N8Sc7Zr [Fm-3m, #225] was studied in r2SCAN meta-GGA, where its volume equals 11 Å³/atom.

LuO32Sn4Sr23 [Cmmm, #65] was studied in r2SCANh, where its volume equals 17 Å³/atom.

Within r2SCAN+U, Mn7F16 [P-1] is found to have a volume of 13 Å³/atom.

Ca12Fe8Zr8GeSi3O48 [I-4] was studied in r2SCAN+U, where its volume equals 13 Å³/atom.

ordered Hg0.8Cd0.2Te [P3m1, #156] was studied in r2SCAN+rVV10, where its volume equals 35 Å³/atom.

MgNa2O4Si [Pc, #7] was studied in HSE06 hybrid DFT, where its volume equals 13 Å³/atom. Experiment gives it a volume of 12.65 Å³/atom (diffraction).

Within HSE06 hybrid DFT, Mn2VO5 [Pnma] is found to have a volume of 12 Å³/atom.

CoGe4Y2 [Amm2, #38] was studied in r2SCAN meta-GGA, where its volume equals 19 Å³/atom.

AsCV3 [Cmcm, #63] was studied in DFT (PBEsol), where its volume equals 12 Å³/atom. In experiments on it, the volume is 12.21 Å³/atom (diffraction).

Within r2SCAN meta-GGA, CrO6TeY [P-31c, #163] is found to have a volume of 12 Å³/atom.

Within HSE06 hybrid DFT, ordered Cd0.8Zn0.2S [R3m, #160] is found to have a volume of 24 Å³/atom.

Within r2SCAN+rVV10, BiHg8 [P-1, #2] is found to have a volume of 26 Å³/atom.

Within r2SCAN+rVV10, Bi2Sr2Te5 [P-3m1, #164] is found to have a volume of 36 Å³/atom.

MnNbOF5·4H2O [P21, #4] was studied in r2SCAN+U+rVV10, where its volume equals 10 Å³/atom.

Within r2SCAN meta-GGA, Ba2N3Ta [C2/c, #15] is found to have a volume of 20 Å³/atom.

Hf4N [Pm-3m] was studied in r2SCAN meta-GGA, where its volume equals 18 Å³/atom.